PBEsol predicts that Ag3Au [I4/mmm, no. 139] ((001) in-plane biaxial strain of -3%) has a volume per atom of 16 Å³/atom.
SG4 predicts that ZnCd3S4 [P-43m, no. 215] (external pressure of 1.5 GPa) has a volume per atom of 23 Å³/atom.
M06-SX predicts that NaCl-type ScS (uniaxial strain ∥ [001]: -1.5%) has a volume per atom of 17 Å³/atom. Experimentally, unstrained ScS (Fm-3m) has a volume of 17.23 Å³/atom (diffraction).
r²SCAN gives In5ZnRh4La2 [Cmmm, no. 65] a volume per atom of 21 Å³/atom.
PBEsol gives Cs2P2SO5 [Imm2] a volume per atom of 23 Å³/atom.
mBEEF predicts that cassiterite (SnO2) has a volume per atom of 12 Å³/atom. In experiments on it, the volume is 11.91 Å³/atom (diffraction).
LDA predicts that NaKO6At2 [R3, no. 146] has a volume per atom of 15 Å³/atom.
MS-B86bl predicts that scheelite-type VScO4 [I41/a, no. 88] ((001) in-plane biaxial strain of -1.5%) has a volume per atom of 11 Å³/atom. As measured, unstrained VScO4 (I41/amd) has a volume of 11.72 Å³/atom (diffraction).
PET-OMAD-S (machine-learned potential) gives tetragonal ZrOS a volume per atom of 13 Å³/atom. As measured, ZrOS (P213) has a volume of 15.40 Å³/atom (diffraction).
rVV10 predicts that Bi2Te3-type In2Te3 [R-3m, no. 166] (uniaxial strain ∥ [11-20]: +3%) has a volume per atom of 32 Å³/atom. In experiments on unstrained In2Te3 (F-43m), the volume is 35.18 Å³/atom (diffraction).
SevenNet-l3i5+D3(BJ) (machine-learned potential) gives AlInO3 [Cmc21, no. 36] a volume per atom of 12 Å³/atom.
PET-OMAD-S (machine-learned potential) predicts that Zn2CdSeTe2 [I-4m2, no. 119] has a volume per atom of 28 Å³/atom.
LDA gives PdSnF6 [R-3m] a volume per atom of 12 Å³/atom.
AM05 gives B1 ZnO a volume per atom of 10 Å³/atom. Experimentally, ZnO (P63mc) has a volume of 11.90 Å³/atom (293 K, diffraction).
rev-vdW-DF2 predicts that PbHf4SiAs6 [I-42m, no. 121] has a volume per atom of 20 Å³/atom.
Stillinger-Weber (force field) gives Zn4STe3 [R3m, no. 160] a volume per atom of 26 Å³/atom.
PET-OMat-S (machine-learned potential) predicts that Ga2CuPd2Y [P-3m1, no. 164] has a volume per atom of 17 Å³/atom.
PBEsol predicts that CrCuO2 [Cmcm, no. 63] (external pressure of 1.5 GPa) has a volume per atom of 10 Å³/atom. Experimentally, CrCuO2 (R-3m) at ambient pressure has a volume of 10.91 Å³/atom (diffraction).
HSE06 gives Rh5Mg [R32, no. 155] (external pressure of 6 GPa) a volume per atom of 13 Å³/atom.
r²SCAN predicts that Na2FrAsS4 [I-42m, no. 121] has a volume per atom of 29 Å³/atom.
r²SCAN gives Nb2Hf2CN3 [P4mm, no. 99] a volume per atom of 11 Å³/atom.
HSE06 gives Sn2PdCo [P-3m1, no. 164] a volume per atom of 18 Å³/atom.
r²SCAN gives AuPtRuV [Pmmm, no. 47] (remark: doubtful) a volume per atom of 15 Å³/atom.
HSE06 predicts that Ga2Ag2La [I4/mmm, no. 139] has a volume per atom of 21 Å³/atom.
HSE06 gives La3YBi4 [Cmmm] a volume per atom of 35 Å³/atom.
MACE-MPA-0 (machine-learned potential) gives NiVCaAs2 [I-4m2, no. 119] a volume per atom of 18 Å³/atom.
LDA gives Sn4SiGe3 [Pmm2, no. 25] a volume per atom of 28 Å³/atom.
PBEsol predicts that RhKRb2F6 [Fm-3m, no. 225] has a volume per atom of 17 Å³/atom. When it is measured, the volume is 17.48 Å³/atom (diffraction).
r²SCAN+rVV10 gives BiLu2AsO8 [C2, no. 5] a volume per atom of 12 Å³/atom.
PBEsol gives Ni5Au [P4/mmm] a volume per atom of 12 Å³/atom.
Stillinger-Weber (force field) gives Cd2STe [Pmn21, no. 31] a volume per atom of 29 Å³/atom.
HSE06 predicts that SnInCu10 [C2/m, no. 12] ((010) in-plane biaxial strain of -0.8%) has a volume per atom of 14 Å³/atom.